Simulation summary

| Compound | Space group | Functional | Result | experiment |
|---|---|---|---|---|
| AlGeTe | R3̄m, no. 166 | HSE06 | minimum direct CB1–CB2 splitting near the CBM (HSE06, up to 5 eV) 0.46 eV | - |
| Ba₃In₂O₆ | I4/mmm, no. 139 | HSE06 | calculated band gap 2.14 eV | band gap 2.8 eV (tetragonal, powder) |